Simulation summary

Calculations on Ca2MgPb2Sr (100) [Pmn21, #31] (10.2 Å film) with PBE yield a work function of 3.3 eV.
Calculations on CN2Ta3 (010) [Amm2, #38] (9.2 Å film) with PBEsol yield a work function of 4.5 eV.
With LDA, we obtain for the (11-20) surface of NiSnSb2 [R3m] (6.3 Å film) a work function of 4.7 eV.
Calculations on the (11-20) surface of TiS [P-6m2] (8.1 Å film) with PBE yield a work function of 3.6 eV.
With rev-vdW-DF2, we obtain for a sheet of AgSb2AlSe5 [P3m1] (1 layer) (remark: doubtful) a work function of 4.2 eV.
Calculations on AlCoFe2 (110) [P4/mmm, #123] (3.8 Å film) with PBE yield a work function of 4.3 eV.
With r2SCAN, we obtain for GePdPtSi (001) [P21/m, #11] (18.2 Å film) a work function of 4.6 eV.
Calculations on the (110) surface of TiVGe2Si2 [F222] (8.2 Å film) with PBEsol yield a work function of 4.2 eV.
With PBEsol, we obtain for a substitutional Bi impurity at the Ti site in a sheet of S8SnTi3 (1 in 9) a work function of 6.3 eV.
With PBEsol, we obtain for 1T-platinum ditelluride (11-20) (10.1 Å film) a work function of 4.9 eV. In the lab, PtTe2 (1T, P-3m1) shows a work function of 4.65 eV (single crystal, (001) face, ultraviolet photoelectron spectroscopy).
With r2SCAN, we obtain for the (100) surface of Zr2Zn [I4/mmm] (8.2 Å film) a work function of 3.4 eV.
With vdW-DF2, we obtain for the (110) surface of L10 NiFe [P4/mmm] (8.9 Å film) a work function of 4.3 eV.
Calculations on the (010) surface of Zr2NbMoC4 [C2/m] (8.0 Å film) with r2SCAN yield a work function of 3.4 eV.
With LDA, we obtain for Mg2Zn (001) [C2/c, #15] (10.0 Å film) a work function of 4.0 eV.
Calculations on the (10-11) surface of Ba2N [R-3m] (6.7 Å film) with r²SCAN+D3(BJ) yield a work function of 2.2 eV.
With PBEsol, we obtain for half-Heusler LuNiSb (110) [F-43m, #216] (10.9 Å film) a work function of 3.8 eV.
With r2SCAN, we obtain for C2NbTi (11-20) [R-3m, #166] (4.6 Å film) a work function of 3.9 eV.
Calculations on GePb (110) [F-43m, #216] (6.8 Å film) with LDA yield a work function of 4.7 eV.
With r2SCAN, we obtain for AuGa (100) [Pnma, #62] (15.5 Å film) a work function of 4.5 eV.
With vdW-DF-C09, we obtain for Al2Mg (11-20) [P-3m1, #164] (5.9 Å film) a work function of 3.6 eV.
With PBE, we obtain for Co2Ge2La (101) [I4/mmm, #139] (3.8 Å film) a work function of 4.2 eV.
With PBEsol, we obtain for a thin film exposing the (111) face of ruthenium (about 11 Å thick) a work function of 5.0 eV.
Calculations on Ga3LaPd (100) [I-4m2, #119] (8.5 Å film) with LDA yield a work function of 3.9 eV.
With LDA, we obtain for marcasite-type nickel diantimonide (010) (12.7 Å film) a work function of 4.7 eV.